DFT results

PBEsol predicts that antifluorite Mg2Sn (Fm-3m) has a longitudinal speed of sound in a polycrystal of 4.781 km/s, a transverse speed of sound in a polycrystal of 2.826 km/s and an elastic Debye temperature of 316.9 K. In the lab, it shows a Debye temperature of 340 K (from elastic constants, from measured elastic constants).